DFT results

Calculations on monoclinic NaMgPO4 [No. 14] with r2SCAN+rVV10 yield a volume of 13.6 Å³/atom. In the lab, NaMgPO4 (P212121) shows a volume of 10.93 Å³/atom (diffraction).

Calculations on rutile (TiO2) with PBEsol yield an electronic permittivity of 7.88, a lowest optical vibration at Γ of 60 cm⁻¹, a highest vibration at Γ, with the longitudinal shift of 795 cm⁻¹, a largest principal Born charge of Ti of 7.67 e and a largest principal refractive index of 2.97. In the lab, it shows an electronic permittivity of 7.3 (rutile, square of refractive index).

Calculations on tetragonal SrPd2Bi2 [No. 129] (wavelength: 633, thickness: 10) with PBE, for the best-conducting or the mean polarisation yield an energy of the lowest plasmon for the best-conducting or the mean polarisation of 10.14 eV.

Calculations on orthorhombic HfTi2O [No. 65] with PBEsol, fully quasi-harmonic yield a mean linear thermal expansion at 300 K in the full quasi-harmonic approximation by PBEsol of 8.1 10⁻⁶/K.

Calculations on orthorhombic Cs2TeS2 [No. 36] with r2SCAN yield an electronic permittivity of 4.73.

Calculations on orthorhombic KBeB2N3 [No. 63] with HSE06 yield an energy of formation of -1.14 eV/atom.

Calculations on VO(AsO4) [P4/n] with HSE06 yield a computed least direct gap of 3.89 eV.

Calculations on trigonal Mg3CuZn5 [No. 164] with r2SCAN yield a width of the hyperbolic range of photon energy of 0.00 eV, a chroma C* of 3, a lightness L* of 89, a redness a* of 1, a yellowness b* of -3 and a least plasma energy over polarisations of 6.29 eV.

Calculations on NbSCl [P-3m1] with vdW-DF-cx yield a density of 4.63 g/cm³.

With r2SCAN+rVV10, we obtain for SnCl2F2 [Cmce] a volume of 22.4 Å³/atom.

Calculations on monoclinic Pr2Ta2O7Cl2 [No. 12] with r2SCAN yield an energy of formation of -3.27 eV/atom.

Calculations on orthorhombic NaHf2N3 [No. 63] with HSE06 yield a computed least direct gap of 1.63 eV and a density of 8.04 g/cm³.